Q: What does r2SCAN meta-GGA give for MgFeCr₄O₈ (Imm2, #44)?
A: The computed k-mesh bandgap (can be wider than the actual bandgap, values under 0.1 eV given as 0) is 0.61 eV.

Q: What does PBE+D3 give for NaBiS₂ (I4₁/amd, #141)?
A: The mean atomic volume is 23.7 A^3/atom.

Task: estimate the DFT-LDA result for AlB₅N₃P₃ (P6̄m2, #187).
Answer: average electron effective mass 0.33 m_e

Task: estimate the DFT (PBEsol) result for Hf2Ge3O10 (C2/m).
Answer: average distance from the Ge site to its 8 nearest neighbors 2.213 Å

Task: estimate the DFT (PBE) result for SiAs₂O₇ (P6₃/m, #176) (remark: doubtful).
Answer: lowest zone-center optical phonon frequency (negative if imaginary) -43.79 1/cm

Task: estimate the DFT (PBEsol) result for Ga5AlP4As2 (Cm).
Answer: directionally averaged hole effective mass (harmonic mean) 0.191 m_e

Q: What does DFT (PBE) give for a 2D sheet of NbWTe₄ (+3% uniaxial strain in its plane, at right angles to a shortest lattice vector)?
A: The computed bandgap energy is 0.00 eV.

Q: What does HSE06 hybrid DFT give for Ce₂ZrO₆ (P3̄m1, #164)?
A: The computed smallest valence-to-conduction band gap at the same k-point is 3.314 eV.

Q: What does DFT-LDA give for TaCo₂ (Fd3̄m, #227) (+1% biaxial strain in the (111) plane, other dimensions held)?
A: The total magnetic moment per atom is 0.17 μB/atom.

Task: estimate the DFT (PBEsol) result for ordered Ge₀.₁₂₅Si₀.₈₇₅ (Amm2, #38) (-0.5% uniaxial strain along [001]).
Answer: mean atomic volume 20.4 A^3/atom

Task: estimate the PET-OMat-S+D3(BJ) (machine-learned potential) result for Hf₂IrAgSn₂ (R3m, #160).
Answer: mean atomic volume 21.4 A^3/atom

Q: What does DFT (PBE) give for GaAlPSb (Pm, #6)?
A: The density is 4.123 g/cm3, the nearest-neighbor distance averaged over all atoms is 2.467 Å, the lattice parameter a is 6.797 Å, the length of lattice vector b is 4.126 Å, the c-axis length is 7.164 Å and the ∠(a, c) of the conventional cell is 90.02 °.

Q: What does GFN1-xTB (tight binding) give for 2H-WSe₂ (P6₃/mmc, #194)?
A: The computed bandgap energy is 1.35 eV.
Experiment gives it a band gap of 1.2 eV (2H).

Task: estimate the MACE-MPA-0 (machine-learned potential) result for AlB₃N₂Sb₂ (R3m, #160) (remark: doubtful: it relaxed to a cell whose proportions differ from the given one's by over 8%; without LO-TO splitting).
Answer: highest optical phonon frequency at Γ 867 1/cm

Q: What does DFT (PBEsol) give for wurtzite ZnO (P63mc) (+0.75% biaxial strain in the (0001) plane)?
A: The computed smallest valence-to-conduction band gap at the same k-point is 0.731 eV.
Experimentally, unstrained ZnO (P63mc) has a band gap of 3.37 eV (300 K).

Q: What does PET-OMAD-S (machine-learned potential) give for Al₃CuS₃Te₂ (P6̄2m, #189)?
A: The lowest zone-center optical phonon frequency (negative if imaginary) is -53.29 1/cm.